First-principles data

We ran GGA-PBEsol on CsAgI2 (space group P4/nmm) and found that its energy of formation is -1.04 eV/atom.

We ran rVV10 on Sn3TiS6Te2 (space group P3m1) (-4.5% strain along [11-20], no Poisson relaxation) and found that its lowest optical phonon at the zone centre (negative if imaginary) is 14.06 cm⁻¹.

We ran OFR2 on Ag2Cu3Ni (space group P-3m1) (under uniaxial strain of +2% in the [0001] direction) and found that its volume is 13.2 Å³/atom.

We ran MACE-MPA-0 (machine-learned potential) on Pt3Cu2 (space group P-3m1) and found that its elastic constant C44 is 28.96 GPa, its Poisson's ratio (Hill average) is 0.440, its longitudinal speed of sound in a polycrystal is 3.447 km/s, its transverse speed of sound in a polycrystal is 1.131 km/s and its elastic Debye temperature is 154.1 K.

When Mo3Se2Te4 (space group P3m1) is calculated with rVV10, the theoretical smallest direct gap is 0.345 eV.

We ran WC on AlN (space group Fm-3m) and found that its volume is 8.3 Å³/atom. Experimentally, AlN (P63mc) has a volume of 10.43 Å³/atom (diffraction).

When Mo3Ta3Sb2 (space group R32) is calculated with r²SCAN, the density is 12.90 g/cm³, the mean distance to the nearest neighbour is 2.657 Å, the lattice constant a is 7.304 Å, the lattice constant c is 8.979 Å and the mean distance from the Ta site to its 14 nearest neighbours is 3.005 Å.

When TiHf2S4Se2 (space group P3m1) is calculated with rVV10, the energy of formation is -1.47 eV/atom.

When VTiC (space group Pmn21) is calculated with r²SCAN, the energy of formation is -0.68 eV/atom.

When GaZr3 (space group Pm-3n) is calculated with GGA-PBEsol, the Poisson's ratio (Hill average) is 0.283, the longitudinal speed of sound in a polycrystal is 5.075 km/s, the transverse speed of sound in a polycrystal is 2.792 km/s and the elastic Debye temperature is 341.0 K.

When Al2In2PAsSb2 (space group Cm) (-1% uniaxial strain along [100]) is calculated with r2SCAN+SOC, the energy relative to the unstrained cell is 0.864 meV/atom and the uniaxial stress, positive in tension is -0.988 GPa.

We ran PBEsol+D3(BJ) on K2BeO2 (space group I4/mmm) and found that its volume is 17.1 Å³/atom.

When Sc6InN7 (space group R-3) is calculated with r²SCAN (remark: without LO-TO splitting), the top optical phonon is 593 cm-1.

When AuBS2 (space group I-42d) is calculated with vdW-DF2, the lowest optical phonon at the zone centre (negative if imaginary) is -27.25 cm⁻¹.

We ran vdW-DF2 on ZnCo2Y (space group R3m) and found that its net moment is 0.54 μB/atom.

We ran r²SCAN on Rb2SrCdAs2 (space group P-4m2) and found that its volume is 33.7 Å³/atom.

When TaSi2C3 (space group P3m1) is calculated with HSE, the density of states within about 0.2 eV of the Fermi level is 0.262 states/eV per atom.

We ran optB88-vdW on 2H delafossite AlAgO2 (+1.5% biaxial strain in (11-20), no Poisson relaxation) and found that its theoretical band gap is 1.41 eV. Experimentally, unstrained AlAgO2 (β, cristobalite type) has a band gap of 2.95 eV.

When AgCuY2 (space group Amm2) is calculated with GGA-PBEsol, the lowest optical phonon at the zone centre (negative if imaginary) is 99.34 cm⁻¹.

We ran r²SCAN on hcp Sr (space group P63/mmc) and found that its bulk modulus is 12 GPa. Experimentally, Sr (fcc, Fm-3m) has a bulk modulus of 11.6 GPa.

We ran HSEsol on Zr2N (space group I41/amd) (+4.5% biaxial strain in (001), no Poisson relaxation) and found that its lowest optical phonon at the zone centre (negative if imaginary) is 158.0 cm⁻¹.

We ran HSE on SrO (space group P63mc) (with the lattice vectors of BaO) and found that its theoretical band gap is 3.40 eV. Measurements on unstrained SrO (Fm-3m) find a band gap of 5.8 eV.

We ran r²SCAN on Ga3AlP3As (space group R3m) and found that its lattice constant a is 3.896 Å, its lattice constant c is 38.19 Å, its density is 4.010 g/cm³ and its mean distance to the nearest neighbour is 2.372 Å.

We ran GGA-PBEsol on AlMo (space group Fd-3m) and found that its density of states within about 0.2 eV of the Fermi level is 0.279 states/eV per atom, its shear modulus (Hill average) is 60.46 GPa, its Young's modulus (Hill average) is 164.5 GPa, its elastic constant C11 is 225.8 GPa, its elastic constant C12 is 181.0 GPa and its elastic constant C44 is 114.4 GPa.